Calculated properties

According to DFT-r2SCAN, monoclinic Cu2GeS3 (space group Cc) (+1% biaxial strain in the (010) plane) has a wavenumber of the lowest-lying optical phonon at the Brillouin zone centre (negative if imaginary) of 68.10 1/cm.
According to r2SCAN+D3(BJ), Sn3GeS2Se6 (space group #156) (+1.2% uniaxial strain parallel to [1-100]) has a wavenumber of the lowest-lying optical phonon at the Brillouin zone centre (negative if imaginary) of 15.68 1/cm.
At the DFT-r2SCAN level, Mg2Ba3As4 (space group #12) (external pressure of 1.5 GPa) shows a wavenumber of the lowest-lying optical phonon at the Brillouin zone centre (negative if imaginary) of 58.31 1/cm.
According to DFT-PBEsol, Ga2AlAg3O6 (space group #12) (+1% uniaxial strain parallel to [001]) has a wavenumber of the lowest-lying optical phonon at the Brillouin zone centre (negative if imaginary) of 87.22 1/cm.
At the PET-MAD-S 1.6 (machine-learned potential) level, Ru5TaSi4 (space group #123) (external pressure of 4 GPa) shows a wavenumber of the lowest-lying optical phonon at the Brillouin zone centre (negative if imaginary) of 59.39 1/cm.
According to DFT-HSE06, AlRh2Si2 (space group #164) has a wavenumber of the lowest-lying optical phonon at the Brillouin zone centre (negative if imaginary) of 161.7 1/cm.
At the N12 level, OsNbLiSi (space group #216) shows a wavenumber of the lowest-lying optical phonon at the Brillouin zone centre (negative if imaginary) of 217.7 1/cm.
At the DFT-r2SCAN level, indium nitride (space group #216) (-1.2% equibiaxial strain in (001)) shows a wavenumber of the lowest-lying optical phonon at the Brillouin zone centre (negative if imaginary) of 459.0 1/cm, a lattice thermal conductivity at 300 K, averaged over x, y and z of 121.2 W/m-K, a basal-plane (⊥ c) lattice thermal conductivity at T = 300 K of 117.9 W/m-K, a lattice thermal conductivity κL along c at 300 K of 127.7 W/m-K and an average lattice thermal conductivity of the isotopically pure crystal at 300 K of 122.7 W/m-K. When unstrained InN (P63mc) is measured, the thermal conductivity is 1.2 W/(cm K) and the thermal conductivity is 120 W/(m K) (295 K). When unstrained InN (wurtzite, P63mc) is measured, the thermal conductivity is 1 W/(cm K) (300 K).
At the DFT-HSE06 level, A15 tungsten (+2.4% equibiaxial strain in (110)) shows a wavenumber of the lowest-lying optical phonon at the Brillouin zone centre (negative if imaginary) of 88.64 1/cm.
At the MACE-MPA-0 (machine-learned potential) level, zinc thiogallate (space group #111) shows a wavenumber of the lowest-lying optical phonon at the Brillouin zone centre (negative if imaginary) of 95.09 1/cm.
According to DFT-PBEsol, ZnSn5S3Se3 (space group #146) (in the Cd5ZnS3Se3 lattice) has a wavenumber of the lowest-lying optical phonon at the Brillouin zone centre (negative if imaginary) of -67.12 1/cm.
According to BEEF-vdW, LiNbIrGa (space group F-43m) has a wavenumber of the lowest-lying optical phonon at the Brillouin zone centre (negative if imaginary) of 177.9 1/cm.
At the MACE-MPA-0 (machine-learned potential) level, barium orthogermanate (space group #139) (-1% uniaxial strain parallel to [001]) shows a wavenumber of the lowest-lying optical phonon at the Brillouin zone centre (negative if imaginary) of 49.44 1/cm.
According to DFT-HSE06, In2GaAsSb2 (space group I-4m2) has a wavenumber of the lowest-lying optical phonon at the Brillouin zone centre (negative if imaginary) of 49.83 1/cm.
At the DFT-PBEsol level, Be4Se3O (space group #215) (-2% uniaxial strain parallel to [110]) shows a wavenumber of the lowest-lying optical phonon at the Brillouin zone centre (negative if imaginary) of 141.3 1/cm, an ε∞ (isotropic average) of 6.229 and a directionally averaged long-wavelength refractive index of 2.496.
According to DFT (LDA), AuSrBaAs (space group #216) has a wavenumber of the lowest-lying optical phonon at the Brillouin zone centre (negative if imaginary) of 73.79 1/cm.